DFT results

According to GW (G0W0@r²SCAN), Na3AsS4 [P-421c] has a theoretical band gap of 3.63 eV. At the r2SCAN level, rhombohedral ScWO3F3 [#146] shows a volume of 15.0 Å³ per atom. According to r2SCAN, FrLaO2 [I-42d] has a volume of 27.1 Å³ per atom. At the r2SCAN level, cubic AuCd3 [#221] shows a density of 11.24 g/cm³, an energy above competing phases of 62 meV/atom, a cohesive energy of 1.76 eV/atom and a states at Fermi level of 0.29 per eV per atom. When AuCd3 (Cu3P type, P63cm) is measured, the density is 10.88 g/cm³ (X-ray density, X-ray diffraction). At the r2SCAN level, tetragonal ThCu2Si2 [#139] shows a share of sunlight that a flat surface absorbs of 46 %, a plasmonic quality −ε1/ε2 at 633 nm of 0.00, a reflectance at 633 nm of 49 %, a contrast of the reflectance between polarisations at 633 nm of 13 points and a ratio of the second-greatest to the greatest of the three principal plasma energies of 1. According to PBE0, triclinic Na2CaZrO4 [#1] has a net magnetic moment of 0.00 μB per atom. According to HSE06, monoclinic KCuS [#11] has a net magnetic moment of 0.00 μB per atom. According to phonons alone in PBEsol, at 300 K, Ac2Ni2Cl [P-6m2] has a mean free path of electrons at 300 K of 3.5 nm. At the r²SCAN+rVV10 level, trigonal Li4H [#164] shows a net magnetic moment of 0.00 μB per atom. At the r²SCAN+rVV10 level, Th2O2Te3 [P4mm] shows a share of sunlight that a flat surface absorbs of 52 %, a plasmonic quality −ε1/ε2 at 633 nm of 0.00, a reflectance at 633 nm of 31 % and a contrast of the reflectance between polarisations at 633 nm of 13 points. At the r2SCAN level, cubic LiZrCd2 [#225] shows a net magnetic moment of 0.00 μB per atom. At the r2SCAN level, NaTiO(BO3) [Pnma] shows an electronic permittivity of 3.83, a lowest optical vibration at Γ of -9 cm⁻¹ and a highest vibration at Γ, with the longitudinal shift of 1362 cm⁻¹. At the r²SCAN+rVV10 level, RbAu(SeO4)2 [C2/m] shows a largest Brillouin figure n⁷p²/ρv of 363.5 10⁻⁹ m² s/kg, a change of the mean refractive index with pressure of 22.77 10⁻³ per GPa, a largest stress-optic coefficient of 18.44 per TPa and a largest acousto-optic figure of merit for longitudinal sound of 29.7 10⁻¹⁵ s³/kg. According to PET-OMAD, Reuss's bound at 300 K (on a structure that the potential relaxed and DFT didn't), Mg2Pd2In [P4/mbm] has a Reuss bulk modulus at 300 K by a learned potential of 70 GPa. At the r²SCAN+rVV10 with independent particles and HSE06's gap, at long wavelengths level, monoclinic Li4MoO5 [#9] (gap: HSE06, wavelength: 1550, thickness: 500) shows a long-wave refractive index by independent particles of 2.16 and a long-wave birefringence by independent particles of 0.144. At the r2SCAN level, tetragonal NaTi2N3 [#139] shows a formation energy of -1.48 eV per atom. At the r2SCAN level, rhombohedral Th2S [#166] shows a density of 9.68 g/cm³, a cohesive energy of 6.08 eV/atom and a states at Fermi level of 0.614 per eV per atom. According to r2SCAN, ScRh4Al6 [P-6m2] has a volume of 15.6 Å³ per atom. According to PBEsol, cubic RhPd3H4 [#221] has a volume of 8.3 Å³ per atom. According to PBE, hexagonal NaMoN2 [#194] has a spin polarisation of the current, negative for the minority spin of 0.0 %. At the HSE06, on the structure from r²SCAN level, monoclinic Rb4WRe2O12 [#5] shows an electronic permittivity in HSE06 of 2.38. At the PBEsol level, CaLaSi2H2 [Amm2] shows a resistivity at 300 K of 34.0 μΩ cm. According to r2SCAN, cubic stannous oxide [#202] has a volume of 33.8 Å³ per atom. In the lab, SnO (P4/nmm) shows a volume of 17.46 Å³/atom (diffraction). At the r²SCAN+rVV10 level, tetragonal Na2CaSbH [#123] shows a mean electron effective mass of 0.46 electron masses. According to r²SCAN+rVV10, orthorhombic LaCoH5 [#71] has a net magnetic moment of 0.00 μB per atom. According to r²SCAN+rVV10, rhombohedral NaSb7Te2 [#166] has a share of sunlight that a flat surface absorbs of 17 %, a plasmonic quality −ε1/ε2 at 633 nm of 1.26, a reflectance at 633 nm of 84 %, a transmittance of daylight through a film 10 nm thick of 13 %, a contrast of the reflectance between polarisations at 633 nm of 5 points and a mean ε2 of the transitions between bands from 800 to 2500 nm of 121.4. According to r2SCAN, rhombohedral Li6Pt7Al16 [#166] has a share of sunlight that a flat surface absorbs of 40 %, a plasmonic quality −ε1/ε2 at 633 nm of 0.43, a reflectance at 633 nm of 55 %, a transmittance of daylight through a film 10 nm thick of 40 %, a contrast of the reflectance between polarisations at 633 nm of 2 points and a ratio of the second-greatest to the greatest of the three principal plasma energies of 1. According to PBEsol, Na3PtH4 [Pmmm] has a formation energy of -0.30 eV per atom. According to r2SCAN, orthorhombic BSeS [#41] has a volume of 17.9 Å³ per atom. According to isotropic Eliashberg theory in r²SCAN, cubic Ac4Bi3Po [#221] has a superconducting temperature by isotropic Eliashberg theory in r2SCAN of 0.0 K. At the r²SCAN+rVV10 level, monoclinic CaSnP2S6 [#7] shows a formation energy of -0.84 eV per atom. According to HSE06, orthorhombic Ti2O3F2 [#65] has a theoretical least direct gap of 4.23 eV.